Computed values

C3N5Ta8 [Pmmm], Pmmm ordering, 54% unlike pairs by GGA-PBE -> formation energy -0.79 eV/atom
AlAs8Ga6In [I-42m], +0.5% axial strain in the [100] direction by LDA -> hole mass (harmonic mean over directions) 0.082 m_e, energy relative to the unstrained cell 0.119 meV/atom, uniaxial stress, positive in tension 0.386 GPa
cubic caesium lead chloride by PET-OMAD-S (machine-learned potential) -> longitudinal speed of sound in a polycrystal 3.032 km/s, transverse speed of sound in a polycrystal 1.538 km/s, elastic Debye temperature 156.2 K; vs observed: longitudinal speed of sound 2.594 km/s (cubic perovskite, single crystal, 323 K, isotropic Hill average from single-crystal elastic constants, ultrasonic pulse), transverse speed of sound 1.166 km/s (cubic perovskite, single crystal, 323 K, isotropic Hill average from single-crystal elastic constants, ultrasonic pulse), Debye temperature 119 K (cubic perovskite, single crystal, 323 K, from elastic constants, isotropic Hill average from single-crystal elastic constants, ultrasonic pulse)
B4Ir6LaLu [P6/mmm], ε = +3% along [0001], all other strain components zero by GGA-PBE (remark: doubtful) -> energy relative to the unstrained cell 13.04 meV/atom
manganese(IV) oxide [P4_2nm] by r2SCAN+rVV10 -> mean electron effective mass 1.24 m_e
GeSiTi2 [C2/m], ε_biax = +1.2% in the (001) plane by GGA-PBE -> volume 15.6 Å³/atom
Nd2O5SeTi2 [P4/mmm] by SevenNet-l3i5 (machine-learned potential) -> elastic constant C44 10.26 GPa
CuPt-ordered InGaP2 [R3m], -1.5% biaxial strain in the (0001) plane by PBE+D3(BJ) -> theoretical smallest direct gap 0.694 eV; vs observed: unstrained InGaP2 (CuPt-ordered, R3m): band gap 1.8 eV (298 K, approximate, spontaneously ordered sample)
HgTe2Zn [P3m1] by GGA-PBEsol -> lowest optical phonon at the zone centre (negative if imaginary) 25.06 cm⁻¹
GeHgIr4Mn2 [R-3m] by r²SCAN -> volume 14.7 Å³/atom
strontium titanium trioxide [P6_3/mmc], +3.6% (0001) biaxial strain, out-of-plane dimension fixed by GGA-PBE -> theoretical smallest direct gap 1.681 eV; vs observed: unstrained SrTiO3 (cubic perovskite, Pm-3m): smallest direct gap 3.75 eV (Γ-Γ)
Au8BiIn3 [P-6m2] by GGA-PBE -> volume 20.6 Å³/atom
tin(II) oxide, atomically thin sheet, +2% equibiaxial in-plane strain by GGA-PBE -> ionization energy 5.34 eV
CaCdAsI [Pmm2], at 1 GPa by HSE06@PBE -> theoretical band gap 1.68 eV
CdGa2O6Sn [P-6m2] by LDA -> formation energy -1.38 eV/atom
BaO6SrZr2 [Cmmm] by GGA-PBEsol -> volume 14.2 Å³/atom
CoFe2Ni [I-4m2] by SCAN (remark: doubtful: it includes the strain energy of another functional's geometry) -> formation energy -0.06 eV/atom
Cd2MgS3 [P3m1] by PET-OMat-S (machine-learned potential) -> volume 25.1 Å³/atom
ClNi3PSn2 [R3m] by GGA-PBE -> volume 17.0 Å³/atom
Br4CuGa [P2/m] by PBE+D3(BJ) -> volume 24.7 Å³/atom
CsLiSnN2 [P-4m2] by GGA-PBE -> mean electron effective mass 0.22 m_e
w-boron nitride [P6_3mc], +1% axial strain in the [1-100] direction by PET-OMAD-S (machine-learned potential) -> energy relative to the unstrained cell 1.513 meV/atom, uniaxial stress, positive in tension 8.284 GPa
β-BiI [C2/m] by r2SCAN+D3(BJ) -> theoretical band gap 0.97 eV; vs observed: band gap 0.09 eV (ARPES)
GdLaBr6, sheet, on the lattice of GdYBr6 by r²SCAN -> largest spin moment on one atom 6.765 μB
Hf2ZrTiS2Se6 [Cm], -1.5% biaxial strain in the (100) plane by rev-vdW-DF2 -> volume 22.9 Å³/atom
AlN3Sc2 [R3], same cell size and shape as Ga2AlN3 by HSE03 -> theoretical smallest direct gap 4.238 eV
IMgScSe2 [P2/m] by GGA-PBE -> volume 29.1 Å³/atom
V2SnSiO8 [Imm2], on the lattice of SnSiGe2O8 by GGA-PBEsol -> largest spin moment on one atom 1.065 μB
Mn6Cu2CO [P4/mmm] by LDA -> density of states within about 0.2 eV of the Fermi level 0.950 states/eV per atom, spin polarisation near the Fermi level -21.47 %, largest spin moment on one atom 2.874 μB
NbO2 [I41/amd] by SevenNet-0 (machine-learned potential) -> lowest optical phonon at the zone centre (negative if imaginary) -139.1 cm⁻¹
BiSbTe3, sheet by r²SCAN -> theoretical band gap 1.02 eV
zinc monoxide by r²SCAN -> theoretical band gap 1.23 eV; vs observed: band gap 3.37 eV (wurtzite, bulk)